Task: estimate the HSE result for the (10-10) surface of MnCu4In (P63mc) (12.7 Å film).
Answer: net magnetic moment 0.73 μB/atom

Task: estimate the r²SCAN result for the Fe₂Co₅Si (100) surface (Pbam, No. 55) (d_slab = 4.8 Å).
Answer: net magnetic moment 1.83 μB/atom

Q: What does PBEsol+SOC give for the SrVCoP₂ (100) surface (I4̄m2, No. 119) (d_slab = 3.8 Å)?
A: The net magnetic moment is 0.43 μB/atom.

Task: estimate the GGA-PBEsol result for LaCr₂SiGeC (P4mm, No. 99).
Answer: net magnetic moment 0.09 μB/atom

Task: estimate the GAM result for the U₂Pt₂In (100) surface (P4₂/mnm, No. 136) (d_slab = 14.8 Å).
Answer: net magnetic moment 1.01 μB/atom

Q: What does v2-sregTM give for α-Sr₂VO₄?
A: The net magnetic moment is 0.14 μB/atom.

Task: estimate the HSE result for the (11-20) surface of IrCo3Ni2 (P3m1) (5.1 Å film) (remark: doubtful: the run may have ended in a false, metastable or unconverged electronic or spin state).
Answer: net magnetic moment 1.47 μB/atom

Q: What does r²SCAN give for the RhNi₃ (100) surface (I4/mmm, No. 139) (d_slab = 5.3 Å)?
A: The net magnetic moment is 0.89 μB/atom.

Q: What does r²SCAN give for the CrPdAs (010) surface (Pnma, No. 62) (d_slab = 5.7 Å)?
A: The net magnetic moment is 1.17 μB/atom.

Task: estimate the r²SCAN result for the (11-20) surface of LaFe2Si (R-3m) (8.1 Å film).
Answer: net magnetic moment 1.09 μB/atom

Q: What does SCAN+rVV10 give for Li₅RuO₄ (C2/m, No. 12)?
A: The net magnetic moment is 0.30 μB/atom.

Q: What does GGA-PBEsol give for VCrMnGe (F4̄3m, No. 216) (remark: doubtful)?
A: The net magnetic moment is 0.48 μB/atom.

Q: What does HSE12 give for Co₄InO₈ (F4̄3m, No. 216)?
A: The net magnetic moment is 0.08 μB/atom.

Q: What does GGA-PBEsol give for the DyCuSi (112̄0) surface (P6₃/mmc, No. 194) (d_slab = 4.1 Å)?
A: The net magnetic moment is 1.62 μB/atom.

Task: estimate the GGA-PBEsol result for the Co₂AgAl (112̄0) surface (P6̄m2, No. 187) (d_slab = 6.7 Å).
Answer: net magnetic moment 0.55 μB/atom

Task: estimate the HSE result for the (100) surface of Ni5O8 (C2/m) (4.5 Å film) (remark: not the ground state).
Answer: net magnetic moment 0.31 μB/atom

Task: estimate the DFT-LDA result for a sheet of ZnMoF6 (C2/m) (2 layers).
Answer: net magnetic moment 0.25 μB/atom

Q: What does r²SCAN give for a (001) surface slab of TaNb₁₁ (thickness ≈ 15 Å, Cr substituted for the outermost Nb)?
A: The net magnetic moment is 0.53 μB/atom.

Q: What does BEEF-vdW give for the (100) surface of U2Rh2In (P4/mbm) (7.5 Å film)?
A: The net magnetic moment is 0.89 μB/atom.

Task: estimate the r2SCAN+rVV10 result for the AgMnBr₃ (110) surface (C2/m, No. 12) (d_slab = 11.5 Å).
Answer: net magnetic moment 1.00 μB/atom

Q: What does GGA-PBEsol give for the (11-20) surface of PdNi (P3m1) (6.6 Å film)?
A: The net magnetic moment is 0.54 μB/atom.

Task: estimate the HISS result for Fe₃CuSb₄Te₄ (Pm, No. 6) (remark: not the ground state).
Answer: net magnetic moment 0.75 μB/atom

Task: estimate the r2SCAN+SOC result for In₂CrAlO₆ (R3, No. 146).
Answer: net magnetic moment 0.30 μB/atom

Q: What does r2SCAN+rVV10 give for the pseudobrookite-type FeTi₂O₅ (001) surface (d_slab = 5.0 Å)?
A: The net magnetic moment is 0.50 μB/atom.

Q: What does HSE give for Mo4AlS8 (I-4m2)?
A: The net magnetic moment is 0.08 μB/atom.

Task: estimate the DFT-LDA result for a sheet of Mn2Ga2Se5 (P-3m1) (2 layers) (remark: not the ground state).
Answer: net magnetic moment 1.05 μB/atom

Q: What does GGA-PBEsol give for LiCrSe₂ (R3̄m, No. 166)?
A: The net magnetic moment is 0.75 μB/atom.

Task: estimate the HSE result for the (100) surface of Fe4Pt2Pd2Ni (C2/m) (5.4 Å film).
Answer: net magnetic moment 1.75 μB/atom

Task: estimate the OFR2 result for Hf2FeCo3Ni3 (P1).
Answer: net magnetic moment 0.68 μB/atom

Task: estimate the GGA-PBEsol result for MnCo3 (R-3m) (remark: doubtful: the cells may be in different spin or electronic states, so their differences needn't come from the stated change).
Answer: net magnetic moment 0.01 μB/atom
When Co0.75Mn0.25 (alloy, Fm-3m) is measured, the saturation moment per atom is 0.5 μB (magnetisation).

Task: estimate the r²SCAN result for ZrCo2Al (Pm-3m).
Answer: net magnetic moment 0.31 μB/atom
Experimentally, ZrCo2Al (Fm-3m) has a saturation moment per atom of 0.1975 μB.

Task: estimate the HSE12 result for CrAsSe (P2₁3, No. 198).
Answer: net magnetic moment 1.00 μB/atom